First-principles data

According to HSE06@PBE, ordered Mg<sub>0.5</sub>Hg<sub>0.5</sub>I<sub>2</sub> [P-4m2, no. 115] has a calculated electronic band gap of 2.69 eV.
According to DFT-PBE, GaCuSTe [R3m, no. 160] (remark: doubtful: the gap is so narrow that the bands may be crossed or inverted) has a calculated electronic band gap of 0.09 eV.
At the DFT-PBEsol level, HgCd<sub>5</sub>S<sub>3</sub>Se<sub>3</sub> [Cm, no. 8] (+3% equibiaxial strain in (001), other strain components zero) shows a calculated electronic band gap of 0.33 eV.
According to hybrid DFT (HSE06), In<sub>3</sub>SbS<sub>2</sub>Se<sub>4</sub> [Cm, no. 8] (uniaxially strained by +1.5% along [100]) has a calculated electronic band gap of 0.97 eV.
At the hybrid DFT (HSE06) level, ordered InP<sub>0.6</sub>As<sub>0.4</sub> [I-4m2, no. 119] shows a calculated electronic band gap of 1.01 eV. When InP0.6As0.4 (alloy, F-43m) is measured, the band gap is 0.93 eV (film, 4 K, photoluminescence).
At the PBE0@PBE level, cotunnite (lead chloride) [Pnma, no. 62] shows a calculated electronic band gap of 5.51 eV. Experiment gives PbCl2 (Pnma) a band gap of 4.88 eV (orthorhombic, 298 K).
At the DFT (r2SCAN) level, cubic BaTiO3 [Pm-3m] shows a calculated electronic band gap of 2.19 eV. Experiment gives it a band gap of 3.41 eV (thermal gap from high-temperature equilibrium conductivity (above 600 C), conductivity minimum vs PO2).
According to GFN1-xTB (tight binding), InB<sub>3</sub>As<sub>4</sub> [R3m, no. 160] (P = 3 GPa) has a calculated electronic band gap of 0.00 eV.